DFT results

Task: estimate the r2SCAN result for a (331)-oriented Tl$_{2}$Ru$_{2}$O$_{7}$ surface in Fd$\bar{3}$m.
Answer: surface energy 1.02 J/m2

Q: What does r2SCAN, at 300 K with vibrations give for Ca$_{3}$(BO$_{3}$)$_{2}$ (calcium orthoborate) in Pnnm?
A: The volume at 300 K with vibrations by r2SCAN is 12.52 Å³ per atom.
When Ca3(BO3)2 (R-3c) is measured, the volume is 11.59 Å³/atom (diffraction).

Q: What does r2SCAN give for Sc$_{3}$Ti$_{4}$Ge$_{2}$N$_{10}$ in P$\bar{1}$?
A: The net moment is 0.00 μB/atom.

Task: estimate the r2SCAN result for TlAl$_{3}$Te$_{5}$ in R32.
Answer: shear modulus 13 GPa and Young's modulus 33 GPa

Task: estimate the LDA against the same mixture relaxed again result for Sc$_{2}$Mg$_{6}$N in P$\bar{3}$m1 (compare: mixture).
Answer: energy in LDA above the mixture of its competing phases 5 meV per atom

Q: What does r2SCAN give for W$_{2}$Re$_{6}$B in P$\bar{3}$m1?
A: The net moment is 0.00 μB/atom.

Q: What does HSE06 give for LiGaO$_{2}$ (lithium gallate) in P4$_{1}$2$_{1}$2?
A: The volume is 11.2 Å³/atom.
When LiGaO2 (Pna21) is measured, the volume is 10.75 Å³/atom (diffraction).

Q: What does r2SCAN+U, with HSE06's ε∞ give for Ta2VO6 in P42/mnm?
A: The static permittivity is 27.7.

Q: What does r2SCAN give for defect chalcopyrite ZnGa2S4 in I-4?
A: The net moment is 0.00 μB/atom.

Q: What does r2SCAN give for a (1$\bar{1}$1)-oriented AgAuInGaTe$_{3}$Se surface in P1?
A: The surface energy is 0.23 J/m2.

Q: What does Boltzmann equation in PET-MAD, on a structure that the potential relaxed and DFT didn't give for ZnIn$_{2}$S$_{4}$ (zinc indium sulfide) in Fd$\bar{3}$m (temperature: 300)?
A: The share of the lattice thermal conductivity that is tunnelling between modes at 300 K by the Boltzmann equation in a learned potential is 5.00 %, the share of the heat-carrying phonons' scattering that is by four-phonon collisions at 300 K by the Boltzmann equation in a learned potential is 8.0 %, the free path beyond which half of the heat is carried at 300 K by the Boltzmann equation in a learned potential is 121.8 nm, the lattice thermal conductivity along a at 300 K by the Boltzmann equation in a learned potential is 6.69 W/(m K), the lattice thermal conductivity along b at 300 K by the Boltzmann equation in a learned potential is 6.69 W/(m K) and the lattice thermal conductivity along c at 300 K by the Boltzmann equation in a learned potential is 6.69 W/(m K).

Q: What does r2SCAN+rVV10 give for a (112)-oriented PbLa$_{2}$S$_{4}$ surface in I$\bar{4}$2d?
A: The surface energy is 0.75 J/m2.

Task: estimate the r2SCAN result for Ta$_{3}$WNi$_{4}$B$_{4}$ in Pmm2.
Answer: density 12.85 g/cm³, energy above competing phases 51 meV/atom, cohesive energy 6.82 eV/atom and states at Fermi level 0.25 per eV per atom

Q: What does r2SCAN give for karrooite (magnesium dititanate)?
A: The density is 3.78 g/cm³, the energy above competing phases is 97 meV/atom and the cohesive energy is 6.34 eV/atom.
Experiment gives it a density of 3.58 g/cm³.

Task: estimate the HSE06 result for TiSn$_{3}$O$_{8}$ in Immm.
Answer: calculated band gap 3.83 eV

Task: estimate the r2SCAN result for CaIrSi$_{3}$ in I4mm.
Answer: mean linear thermal expansion at 300 K in the full quasi-harmonic approximation by r2SCAN 10.8 10⁻⁶/K and share of the positive part of the expansion at 300 K that modes with a negative Grüneisen parameter cancel, by r2SCAN 0.00 %

Task: estimate the r2SCAN+rVV10 result for CsCu$_{3}$Se$_{3}$ in P6$_{3}$/mcm.
Answer: contrast of the reflectance between polarisations at 633 nm 52 points

Q: What does r2SCAN+rVV10 give for TaNb$_{2}$Ga$_{2}$ in P4/mbm?
A: The density is 10.18 g/cm³, the energy above competing phases is -26 meV/atom, the cohesive energy is 6.01 eV/atom and the states at Fermi level is 0.35 per eV per atom.

Task: estimate the r2SCAN+U, for one domain at 0 K result for Ca$_{4}$Al$_{3}$CrSiBO$_{14}$ in P1.
Answer: size of the longitudinal piezoelectric coefficient d along c 2.1 pC/N

Q: What does r2SCAN give for Heusler Fe$_{2}$TiAl?
A: The largest atomic moment is 0.79 μB, the magnetisation is 0.23 T, the size of the spin polarisation at Fermi level is 93 % and the lead of parallel spins over the best other order is 26.3 meV per magnetic atom.
In the lab, Fe2TiAl (phase not stated) shows a saturation moment per atom of 0.0275 μB (4.2 K).

Q: What does PBEsol give for Mo6B5 in Amm2?
A: The volume is 10.8 Å³/atom.

Task: estimate the r2SCAN result for VGe in Pnma (no spin).
Answer: energy of formation -0.07 eV/atom

Q: What does r2SCAN give for a (101)-oriented LaYSn$_{2}$O$_{7}$ surface in Imma?
A: The surface energy is 1.39 J/m2.

Q: What does Meep, on r2SCAN+rVV10 with the gap of HSE06 give for Ag$_{2}$In$_{2}$TeS$_{3}$ in C2?
A: The wire-grid extinction ratio at 193 nm is 32.3 dB and the wire-grid transmittance at 193 nm is 25 %.

Task: estimate the r2SCAN+rVV10, for the best-conducting or the mean polarisation result for Sc$_{2}$Ti$_{5}$Ge$_{2}$N$_{10}$ in P2/m.
Answer: energy of the lowest plasmon for the best-conducting or the mean polarisation 1.80 eV

Q: What does phonons at Γ and the response to a field (r2SCAN+rVV10) give for RbCu$_{2}$TaTe$_{4}$ in Ama2 (temperature: 300, bands: hse06, carriers: electrons, doping: 19)?
A: The static permittivity, as AMSET was given it is 9.6 and the polar phonon's effective energy is 8 meV.

Task: estimate the r2SCAN result for AlWO4 in C2/m (temperature: 300).
Answer: lattice thermal conductivity in its best direction at 300 K by the Boltzmann equation in r2SCAN 45.93 W/(m K), mean lattice thermal conductivity with one isotope of each element at 300 K by the Boltzmann equation in r2SCAN 33.53 W/(m K), share of the heat-carrying phonons' scattering that is by four-phonon collisions at 300 K by the Boltzmann equation in r2SCAN 2.5 %, free path beyond which half of the heat is carried at 300 K by the Boltzmann equation in r2SCAN 74.1 nm, lattice thermal conductivity along a at 300 K by the Boltzmann equation in r2SCAN 25.49 W/(m K) and lattice thermal conductivity along b at 300 K by the Boltzmann equation in r2SCAN 45.93 W/(m K)

Task: estimate the r2SCAN result for GaAl2As3 in P3m1 (temperature: 300).
Answer: lattice thermal conductivity in its best direction at 300 K by the Boltzmann equation in r2SCAN 50.71 W/(m K), mean lattice thermal conductivity with one isotope of each element at 300 K by the Boltzmann equation in r2SCAN 46.86 W/(m K), share of the heat-carrying phonons' scattering that is by four-phonon collisions at 300 K by the Boltzmann equation in r2SCAN 10.4 %, free path beyond which half of the heat is carried at 300 K by the Boltzmann equation in r2SCAN 211.6 nm, lattice thermal conductivity along a at 300 K by the Boltzmann equation in r2SCAN 50.71 W/(m K) and lattice thermal conductivity along b at 300 K by the Boltzmann equation in r2SCAN 50.71 W/(m K)

Task: estimate the r2SCAN+U result for CsTlCu$_{2}$O$_{2}$ in P$\bar{4}$.
Answer: energy of formation -0.86 eV/atom

Q: What does r2SCAN with the coupling to phonons give for Y$_{3}$CS in C2/m (spin-orbit: if heavy)?
A: The Sommerfeld coefficient γ in r2SCAN, with any correction for spin-orbit coupling is 5.34 mJ/(mol K²).

Q: What does r2SCAN give for MnGeO4 in Cmmm?
A: The shear modulus is 138 GPa and the Young's modulus is 350 GPa.

Q: What does r2SCAN+rVV10 give for MgBe$_{2}$S$_{3}$ in Cmc2$_{1}$ (temperature: 300)?
A: The lattice thermal conductivity along c at 300 K by the Boltzmann equation in r2SCAN is 25.56 W/(m K).